Simulation summary

crystal, symmetry, case, theory, remark, result, experiment
ScCu2Zn, P4/mmm, -, HSE06, -, electronic density of states near the Fermi level (within about 0.2 eV) 0.413 states/eV per atom; average v_F 6.267 10⁵ m/s; modulus of rigidity (Hill average) 44.27 GPa; isotropic Young's modulus in the Voigt–Reuss–Hill (VRH) scheme 115.0 GPa; elastic stiffness constant C11 127.2 GPa; elastic stiffness constant C12 74.43 GPa, -
Ca2CuAgNiO2S2, I-4m2, -, OFR2, -, electronic density of states near the Fermi level (within about 0.2 eV) 0.367 states/eV per atom; spin polarization around the Fermi energy -61.18 %; largest local magnetic moment (spin contribution) 0.283 Bohr magnetons, -
BaAu, Pnma, "+1.5% strain along [010], no Poisson relaxation", r2SCAN, -, electronic density of states near the Fermi level (within about 0.2 eV) 0.635 states/eV per atom; energy difference ΔE with respect to the unstrained lattice 0.929 meV per atom; stress along the uniaxial loading direction (positive for tension) 0.728 GPa, -
YAgCuZn, F-43m, -, r2SCAN, -, electronic density of states near the Fermi level (within about 0.2 eV) 0.660 states/eV per atom; average v_F 5.196 10⁵ m/s, -
Hf2Ti2Al3, P6/mmm, "+3% strain along [1-100], no Poisson relaxation", AM05, -, electronic density of states near the Fermi level (within about 0.2 eV) 0.508 states/eV per atom, -
MnIr2Sn4, R-3m, -, vdW-DF-cx, not the ground state, electronic density of states near the Fermi level (within about 0.2 eV) 0.675 states/eV per atom; spin polarization around the Fermi energy -35.84 %; largest local magnetic moment (spin contribution) 3.202 Bohr magnetons, -
PdPtNiSi3, Pmm2, -, optB88-vdW, -, electronic density of states near the Fermi level (within about 0.2 eV) 0.337 states/eV per atom, -
FeMn2PtNi4, Pmmm, -, PBEsol+SOC, not the ground state, electronic density of states near the Fermi level (within about 0.2 eV) 1.038 states/eV per atom; largest local magnetic moment (spin contribution) 3.384 Bohr magnetons; maximum absolute site-resolved orbital moment m_orb 0.079 Bohr magnetons, -
Fe3C (iron carbide), P6_322, "(0001) biaxial strain, ε_∥ = -2.25%, ε_⊥ = 0", LDA, -, electronic density of states near the Fermi level (within about 0.2 eV) 0.852 states/eV per atom; spin polarization around the Fermi energy -27.91 %; largest local magnetic moment (spin contribution) 1.592 Bohr magnetons, -
TiAg, Pm-3m, -, r2SCAN-L, -, electronic density of states near the Fermi level (within about 0.2 eV) 0.796 states/eV per atom; average v_F 3.323 10⁵ m/s; spin polarization around the Fermi energy 7.12 %; largest local magnetic moment (spin contribution) 0.830 Bohr magnetons, -
ScIrNiGe2, I-4m2, in the unit cell of ScCoNiGe2, r2SCAN, -, electronic density of states near the Fermi level (within about 0.2 eV) 0.581 states/eV per atom, -
Zr5Al2Si3, R-3m, -, HSE06, -, electronic density of states near the Fermi level (within about 0.2 eV) 0.372 states/eV per atom, -
TiIrCoCu, F-43m, on the lattice of TiIrCoAl, r2SCAN, -, electronic density of states near the Fermi level (within about 0.2 eV) 0.924 states/eV per atom; average v_F 2.223 10⁵ m/s; spin polarization around the Fermi energy -75.60 %; modulus of rigidity (Hill average) 45.34 GPa; isotropic Young's modulus in the Voigt–Reuss–Hill (VRH) scheme 125.3 GPa; elastic stiffness constant C11 192.8 GPa, -
VNi6Si, P4/mmm, -, r2SCAN, -, electronic density of states near the Fermi level (within about 0.2 eV) 0.715 states/eV per atom, -
HfV2SiC4, P3m1, -, TM, -, electronic density of states near the Fermi level (within about 0.2 eV) 0.591 states/eV per atom, -
TiS (titanium monosulfide), P6_3/mmc, -, PBEsol, -, electronic density of states near the Fermi level (within about 0.2 eV) 0.571 states/eV per atom; average v_F 2.772 10⁵ m/s; modulus of rigidity (Hill average) 105.1 GPa; isotropic Young's modulus in the Voigt–Reuss–Hill (VRH) scheme 257.2 GPa; elastic stiffness constant C11 226.5 GPa; elastic stiffness constant C12 98.26 GPa, -
Au2GaPb2, Cmc2_1, -1.5% [100] uniaxial strain, PBEsol, -, electronic density of states near the Fermi level (within about 0.2 eV) 0.310 states/eV per atom; energy difference ΔE with respect to the unstrained lattice 0.959 meV per atom; stress along the uniaxial loading direction (positive for tension) -0.850 GPa, -
SbBSe, R-3m, -, r2SCAN, -, electronic density of states near the Fermi level (within about 0.2 eV) 0.124 states/eV per atom, -
AgCu, P4/mmm, "+2% uniaxial strain along [100], other dimensions held", AM05, -, electronic density of states near the Fermi level (within about 0.2 eV) 0.292 states/eV per atom, -
UPt2Si2, P4/nmm, -, PBEsol+SOC, -, electronic density of states near the Fermi level (within about 0.2 eV) 1.504 states/eV per atom; largest local magnetic moment (spin contribution) 1.506 Bohr magnetons; maximum absolute site-resolved orbital moment m_orb 2.401 Bohr magnetons, "ordered moment 1.93 μB (for U, the component along c, beside a modulation of 0.72 μB, at 2.3 K, by neutron diffraction, on a single crystal)"
Fe4Cd3Ge, P4/mmm, -, TM, -, electronic density of states near the Fermi level (within about 0.2 eV) 0.855 states/eV per atom; spin polarization around the Fermi energy -48.13 %; largest local magnetic moment (spin contribution) 2.657 Bohr magnetons, -
Ti2PtAl3, R-3m, -, TASK, -, electronic density of states near the Fermi level (within about 0.2 eV) 0.740 states/eV per atom, -
Ge2S3Te, -, "sheet, +1.6% biaxial strain in its plane", HSE12s, -, electronic density of states near the Fermi level (within about 0.2 eV) 0.166 states/eV per atom, -
CdGa2, I4/mmm, -, r2SCAN, doubtful, electronic density of states near the Fermi level (within about 0.2 eV) 0.395 states/eV per atom; average v_F 12.22 10⁵ m/s, -